DFT results

compound, space group, case, measured, functional, remark, ionization potential (IP) [eV]
WMoSeTe3, -, sheet, -, rMS-RPBEl, doubtful, 4.9
As3 Ga3 In1 P1, "R3m, No. 160", "(11-20) facet, slab thickness = 10.1 Å", -, HSEsol+SOC, -, 5.4
rhombohedral BaCeO3, "R-3c, No. 167", "(11-20) facet, slab thickness = 9.4 Å", -, HSE, -, 5.9
TaWReS6, -, sheet, -, TM, -, 5.7
Co1 F6 Os1, "R-3, No. 148", "(11-20) facet, slab thickness = 5.2 Å", -, r2SCAN+rVV10, -, 6.9
ZnVO3, Cmcm, "(010) surface, 10.2 Å film", -, GGA-PBEsol, -, 5.1
Ba2 P1 Sb1 Sn1, "P21/m, No. 11", "(010) facet, slab thickness = 9.2 Å", -, r²SCAN, -, 3.6
Ag1 P2 S6 V1, -, "Zn-for-P substitution (Zn_P) in a sheet, substitution level 1/4", -, r²SCAN, not the ground state; doubtful, 6.2
RbSr2TaO5, Immm, "(010) surface, 9.4 Å film", -, HSE, -, 5.7
Ge1 S1, "R3m, No. 160", "(11-20) facet, slab thickness = 9.4 Å", "Ge1 S1 (orthorhombic layered, Pnma): ionisation energy 5.74 eV (XPS)", PBEsol+SOC, -, 4.7
Bi2 Se2 Te1, "Immm, No. 71", "(100) facet, slab thickness = 10.6 Å", -, r2SCAN+rVV10, -, 5.2
Br1 H1 S1 Sr1, "P63mc, No. 186", "(11-20) facet, slab thickness = 4.7 Å", -, HSE12s, -, 7.2
Mn1 S4 Sn1, "P2/m, No. 10", "two-dimensional structure, layer count 2", -, HSE, -, 6.6
Bi1 K1 Se1 Te1, "R3m, No. 160", "(11-20) facet, slab thickness = 10.9 Å", -, GGA-PBEsol, -, 4.4
K2CuCoH6, P-3m1, "(11-20) surface, 11.1 Å film", -, LDA, -, 3.4
Al2PAs, Pca21, "(100) surface, 13.6 Å film", -, r²SCAN, -, 5.7